Simulation summary

Calculations on rhombohedral Ba2 Cl1 N1 in #166 with r2SCAN yield a mean atomic volume of 27.7 Å³/atom.

Calculations on AlB2-type ZrB2 in #191 ((11-20)-plane biaxial strain: -0.8%) with PBEsol yield an electronic DOS in a window of about ±0.2 eV centered on the Fermi energy of 0.102 states/eV per atom, a direction-averaged Drude plasma frequency of 4.444 eV, a ρ × λ (directional average) of 23.17 10⁻¹⁶ Ω m², an energy difference ΔE with respect to the unstrained lattice of 2.513 meV per atom and an average in-plane stress (tensile positive) of -5.100 GPa.

Calculations on B2 RuAl in Pm-3m with PET-OMAD-S (machine-learned potential) yield a heat of formation of -0.63 eV atom⁻¹. Measurements on RuAl (Pm-3m) find a formation enthalpy of -109 kJ/mol (calorimetry).

Calculations on rhombohedral C1 N1 Na1 O1 in #160 (+1.5% biaxial strain in (0001), no Poisson relaxation) with PBEsol yield an average electron effective mass of 0.65 m_0.

Calculations on tetragonal ordered Ge0.25Si0.75 in #115 ((001)-plane biaxial strain: -0.8%) with GFN1-xTB (tight binding) yield a mean atomic volume of 22.4 Å³/atom.

With PBEsol, we obtain for cubic Cu3 Li1 in #221 a calculated density of 7.166 g/cm³, a mean nearest-neighbour distance of 2.530 Å, a unit cell dimension a of 3.577 Å, an avg. distance from Li to its 12 NNs of 2.530 Å and an avg. distance from Cu to its 12 NNs of 2.530 Å.

With r2SCAN, we obtain for 3C-SiC in F-43m (+4.5% uniaxial strain along [111], other dimensions held) an energy difference ΔE with respect to the unstrained lattice of 34.56 meV per atom and a uniaxial stress (tension positive) of 22.75 GPa.

Calculations on rhombohedral B2 P1 Sb1 in #160 (-3% [0001] uniaxial strain) with MACE-MPA-0 (machine-learned potential) yield a mean atomic volume of 15.0 Å³/atom.